DFT results

hexagonal Co₃Ge₂ (space group P-6m2), +0.75% uniaxial strain along [0001]
functional: DFT-PBEsol
lattice constant a: 3.877 Å
lattice constant c: 4.839 Å
density: 8.491 g/cm³
mean distance to the nearest neighbour: 2.316 Å
shortest distance from Co to its first shell of neighbours: 2.238 Å
longest distance from Co to its first shell of neighbours: 2.563 Å

orthorhombic ordered Sn₀.₅Ge₀.₂₅Si₀.₂₅O₂ (space group Pmmm), -0.8% uniaxial strain along [100]
functional: DFT-PBE
lattice constant a: 3.008 Å
lattice constant b: 6.557 Å
lattice constant c: 6.581 Å
density: 5.964 g/cm³
mean distance to the nearest neighbour: 1.939 Å
shortest distance from Si to its first shell of neighbours: 1.885 Å

trigonal ordered HgSe₀.₅Te₀.₅ (space group P3m1)
functional: DFT-PBE
lattice constant a: 4.571 Å
lattice constant c: 7.488 Å
density: 7.447 g/cm³
mean distance to the nearest neighbour: 2.761 Å

cubic Ta₆Co₁₆GeSi₆ (space group Fm-3m)
functional: DFT-PBE
lattice constant a: 11.19 Å

trigonal Ga₃PSb₂ (space group P3m1), +3% uniaxial strain along [11-20]
functional: DFT-PBEsol
lattice constant a: 4.170 Å
lattice constant c: 10.18 Å
density: 5.143 g/cm³
mean distance to the nearest neighbour: 2.498 Å
shortest distance from Sb to its first shell of neighbours: 2.595 Å
longest distance from Sb to its first shell of neighbours: 2.652 Å

trigonal MgZn₄CdO₆ (space group P3m1)
functional: DFT-PBE
lattice constant a: 3.329 Å
lattice constant c: 16.24 Å
density: 5.265 g/cm³
mean distance to the nearest neighbour: 2.009 Å
shortest distance from Zn to its first shell of neighbours: 1.979 Å
longest distance from Zn to its first shell of neighbours: 2.024 Å

rhombohedral GeSb₂S₂Te₂ (space group R3m), +3% biaxial strain in the (0001) plane
functional: rev-vdW-DF2
lattice constant a: 4.196 Å
lattice constant c: 38.14 Å
density: 5.443 g/cm³
mean distance to the nearest neighbour: 2.862 Å
shortest distance from Te to its first shell of neighbours: 2.982 Å
longest distance from Te to its first shell of neighbours: 3.298 Å

trigonal ZrPt₂Se₆ (space group P-3m1), -2.4% biaxial strain in the (0001) plane
functional: rev-vdW-DF2
lattice constant a: 3.670 Å
lattice constant c: 16.84 Å
density: 8.077 g/cm³
mean distance to the nearest neighbour: 2.570 Å
shortest distance from Pt to its first shell of neighbours: 2.510 Å
longest distance from Pt to its first shell of neighbours: 2.519 Å

monoclinic MgSe₂O₅ (space group C2/c), -2.4% uniaxial strain along [001]
functional: DFT-PBEsol
lattice constant a: 7.932 Å
lattice constant b: 10.69 Å
lattice constant c: 5.440 Å
density: 4.174 g/cm³
mean distance to the nearest neighbour: 1.758 Å
shortest distance from Mg to its first shell of neighbours: 2.070 Å

orthorhombic MnCoPd₃Fe₃ (space group Pmm2)
functional: DFT-PBE
lattice constant a: 3.717 Å
lattice constant b: 3.794 Å
lattice constant c: 7.702 Å
density: 9.185 g/cm³
mean distance to the nearest neighbour: 2.611 Å

orthorhombic Sb₂Se₃ (space group Pnma), +3% biaxial strain in the (100) plane
functional: r²SCAN+D3(BJ)
lattice constant a: 11.69 Å
lattice constant b: 4.106 Å
lattice constant c: 11.87 Å
density: 5.600 g/cm³
mean distance to the nearest neighbour: 2.636 Å
shortest distance from Se to its first shell of neighbours: 2.594 Å
observed: Sb2Se3 (Pnma): a = 11.788, b = 3.979, c = 11.635 Å (300 K, powder XRD, on the paper's own axes); unstrained Sb2Se3 (orthorhombic, Pnma): density = 5.8 g/cm³

paraelectric LiNbO3 (space group R-3c)
functional: DFT-PBEsol
lattice constant a: 5.183 Å
lattice constant c: 13.65 Å
density: 4.639 g/cm³
mean distance to the nearest neighbour: 1.970 Å
shortest distance from Nb to another atom: 1.981 Å
observed: a = 5.138, c = 13.499 Å (diffraction); LiNbO3 (trigonal 3m, R3c): density = 4.64 g/cm³ (single crystal)

antifluorite Ca₂Ge
functional: DFT-PBE
lattice constant a: 7.209 Å
density: 2.708 g/cm³
mean distance to the nearest neighbour: 3.122 Å
shortest distance from Ca to its first shell of neighbours: 3.122 Å
longest distance from Ca to its first shell of neighbours: 3.122 Å

orthorhombic Sc₂ZrAs₂S₂ (space group Pmmm), +3% biaxial strain in the (010) plane
functional: DFT-PBEsol
lattice constant a: 5.320 Å
lattice constant b: 5.233 Å
lattice constant c: 5.460 Å
density: 4.316 g/cm³
mean distance to the nearest neighbour: 2.623 Å
shortest distance from As to its first shell of neighbours: 2.616 Å

Pt3PdGe2Si2 (space group Pm)
functional: DFT-r2SCAN
lattice constant a: 5.674 Å
lattice constant b: 3.629 Å
lattice constant c: 6.111 Å
density: 11.79 g/cm³
mean distance to the nearest neighbour: 2.445 Å
β of the conventional cell: 90.09 °

trigonal ScGe₂GaTe₅ (space group P3m1), +2% biaxial strain in the (0001) plane
functional: rVV10
lattice constant a: 4.260 Å
lattice constant c: 17.12 Å
density: 5.541 g/cm³
mean distance to the nearest neighbour: 2.895 Å
shortest distance from Sc to its first shell of neighbours: 2.929 Å
longest distance from Sc to its first shell of neighbours: 3.006 Å

SrBe3O4 (space group P-62c)
functional: DFT-PBE
lattice constant a: 4.627 Å
lattice constant c: 8.996 Å
density: 3.557 g/cm³
mean distance to the nearest neighbour: 1.710 Å
observed: a = 4.596, c = 8.93 Å (diffraction)

orthorhombic HfNbTi₂O₈ (space group Pmmm)
functional: DFT-r2SCAN
lattice constant a: 3.050 Å
lattice constant b: 6.651 Å
lattice constant c: 6.681 Å
density: 6.067 g/cm³
mean distance to the nearest neighbour: 1.993 Å
shortest distance from Hf to its first shell of neighbours: 2.051 Å

rhombohedral CaNi₄O₈ (space group R-3m)
functional: DFT-PBE
lattice constant a: 5.740 Å
lattice constant c: 16.73 Å
density: 4.204 g/cm³
mean distance to the nearest neighbour: 1.946 Å
shortest distance from Ni to its first shell of neighbours: 1.898 Å
longest distance from Ni to its first shell of neighbours: 1.998 Å

orthorhombic PdNi₆AuIn₄ (space group Pmm2), +0.8% biaxial strain in the (001) plane
functional: DFT-PBE
lattice constant a: 4.455 Å
lattice constant b: 5.234 Å
lattice constant c: 8.816 Å
density: 9.007 g/cm³
mean distance to the nearest neighbour: 2.569 Å
shortest distance from Pd to its first shell of neighbours: 2.536 Å

HfTiO4 (space group C2/m), -1.6% biaxial strain in the (001) plane
functional: DFT-PBEsol
lattice constant a: 10.58 Å
lattice constant b: 3.816 Å
lattice constant c: 7.788 Å
density: 6.509 g/cm³
mean distance to the nearest neighbour: 1.957 Å
shortest distance from Ti to its first shell of neighbours: 1.939 Å
observed: unstrained HfTiO4 (Pbcn): density = 7.21 g/cm³

trigonal ScGe₂SbTe₅ (space group P3m1)
functional: rev-vdW-DF2
lattice constant a: 4.214 Å
lattice constant c: 17.06 Å
density: 6.011 g/cm³
mean distance to the nearest neighbour: 2.931 Å
shortest distance from Sb to its first shell of neighbours: 2.974 Å
longest distance from Sb to its first shell of neighbours: 3.261 Å

monoclinic Ir₂PtCuAl₄ (space group Pm), +1% uniaxial strain along [100]
functional: DFT-PBE
lattice constant a: 5.432 Å
lattice constant b: 2.900 Å
lattice constant c: 7.686 Å
density: 10.81 g/cm³
mean distance to the nearest neighbour: 2.582 Å
shortest distance from Cu to its first shell of neighbours: 2.631 Å

tetragonal YSc₂InN₄ (space group I4/mmm), -1.5% uniaxial strain along [110]
functional: DFT-PBE
lattice constant a: 4.660 Å
lattice constant c: 9.355 Å
density: 5.718 g/cm³
mean distance to the nearest neighbour: 2.330 Å
shortest distance from In to its first shell of neighbours: 2.330 Å
longest distance from In to its first shell of neighbours: 2.345 Å